{"formula": "(100) tetragonal Sr2NiH5 surface", "sg": "#107", "case": "5.2 Å thick", "xc": "r²SCAN+rVV10", "vacuum work function [eV]": 2.2}
{"formula": "Na3Ba2CaSb2Bi", "sg": "Amm2", "xc": "DFT (LDA)", "conduction-band effective mass [m₀]": 0.09}
{"formula": "tetragonal Nb4VIr5", "sg": "#123", "xc": "SevenNet-0 (machine-learned potential)", "ΔEf [eV atom⁻¹]": -0.5}
{"formula": "rhombohedral Ti2Te2P", "sg": "#166", "case": "sheet, 1L nanosheet", "xc": "r²SCAN+D3(BJ)", "average nearest-neighbor distance [angstrom]": 2.593, "geometric thickness (center to center of the outermost atoms) [angstrom]": 6.284, "unit cell dimension a [angstrom]": 3.621}
{"formula": "monoclinic ScAuOSe", "sg": "#4", "case": "Se_Au[0] (6-fold site), relative to the pure elements, supercell of 32 atoms", "xc": "DFT-HSE06", "remark": "doubtful: it includes the strain energy of another functional's geometry", "defect formation enthalpy ΔHf [eV]": 0.5}
{"formula": "monoclinic PbSnSSe", "sg": "#8", "case": "S_Sn[0] (site 1 of 2), relative to the pure elements, supercell of 36 atoms", "xc": "PET-OMAD-S (machine-learned potential)", "defect formation enthalpy ΔHf [eV]": 1.7}
{"formula": "L12 YPd3", "lab value": "volume = 16.83 Å³/atom (diffraction)", "xc": "PET-OMAD-S (machine-learned potential)", "atomic volume [Å^3/atom]": 17}
{"formula": "(100) tetragonal RbMoPO5Cl surface", "sg": "#129", "case": "6.5 Å thick", "xc": "DFT-PBEsol", "calculated band gap Eg [eV]": 0.8}